hexagonal zinc monoselenide, +1.5% biaxial strain in the (0001) plane | PBE | V/N 24.8 Å³ per atom [observed: unstrained ZnSe (P63mc): volume 22.39 Å³/atom (diffraction)]
WVS2Se2 (space group P-6m2) | PBE+D3(BJ) | V/N 18.3 Å³ per atom
CsKS (space group F-43m) | LDA | V/N 36.5 Å³ per atom
GaAlP2 (space group R3m), -0.75% biaxial strain in the (11-20) plane | GFN1-xTB (tight binding) | V/N 21.7 Å³ per atom
Ni3Au2Cd3 (space group Pmmm), -0.8% biaxial strain in the (001) plane | r2SCAN | V/N 15.4 Å³ per atom
LiZnC12 (space group P6/mmm) | MACE-MPA-0 (machine-learned potential) (remark: doubtful: it relaxed to a cell whose proportions differ from the given one's by over 8%) | V/N 12.0 Å³ per atom
VWSi4 (space group C2/m), +1% biaxial strain in the (001) plane | MACE-MPA-0 (machine-learned potential) | V/N 13.3 Å³ per atom
GaAl (space group R-3m) | SevenNet-0 (machine-learned potential) | V/N 17.4 Å³ per atom
InAl2N3 (space group Cc), +1.5% biaxial strain in the (010) plane | PBEsol | V/N 12.2 Å³ per atom
bismuth iron oxide (BiFeO3) (space group R3c) | PET-OMat-S (machine-learned potential) (remark: not the ground state) | V/N 12.9 Å³ per atom [observed: volume 12.36 Å³/atom (296 K, diffraction)]
GeSi3O8 (space group P-4), +2% uniaxial strain along [100] | PET-OMAD-S (machine-learned potential) | V/N 15.6 Å³ per atom
CdHgSSe (space group P3m1) | PET-OMat-S (machine-learned potential) | V/N 28.5 Å³ per atom
Ti3MoSi3Ge (space group Pm), -1% biaxial strain in the (001) plane | PET-MAD-S 1.6 (machine-learned potential) | V/N 15.0 Å³ per atom
CaCdSn (space group P-62m) | MACE-MPA-0 (machine-learned potential) | V/N 26.6 Å³ per atom
ZnHgSe2 (space group P4/mmm), at 1.5 GPa | LAK | V/N 22.4 Å³ per atom
Sn3GeSe4 (space group I4/mmm) | PBEsol | V/N 25.1 Å³ per atom